DFT results

| Compound | Space group | Case | Theory | Remark | Result | experiment |
|---|---|---|---|---|---|---|
| intermetallic RhCo<sub>2</sub>Ni | #156 | - | PBEsol | - | magnetic moment per atom 1.15 μ_B/atom | - |
| WTi3Si2Ge2 | Pm | - | PET-OMat-S (machine-learned potential) | - | lowest zone-centre optic mode frequency (negative when imaginary) 96.27 1/cm | - |
| scandium gallium aluminum nitride ScGaAl<sub>2</sub>N<sub>4</sub> | #8 | - | PBEsol | - | cell volume per atom 11.7 Å³/atom | - |
| Ag2Cu2PI | P4mm | - | LDA | - | calculated band gap E<sub>g</sub> 0.00 eV | - |
| ScAlO3 | Pm-3m | - | PBE | - | cell volume per atom 9.7 Å³/atom | ScAlO3 (Pnma): volume 9.30 Å³/atom (diffraction) |
| Ru<sub>4</sub>GeSi<sub>3</sub> | #146 | +1% equibiaxial strain in (0001) | PBEsol | - | elastic strain energy 3.668 meV atom⁻¹; mean in-plane stress (negative in compression) 4.350 GPa | - |
| thallium telluride TlTe | #140 | +2% biaxial (100) strain at constant perpendicular cell length | PBE | doubtful | electronic DOS in a window of about ±0.4 eV centered on the Fermi energy 0.281 states/eV per atom; elastic strain energy 5.049 meV atom⁻¹ | - |
| intermetallic NiIn<sub>3</sub> | #221 | - | PET-OMat-S (machine-learned potential) | - | ΔE (vs. Immm phase) 241.2 meV atom⁻¹ | - |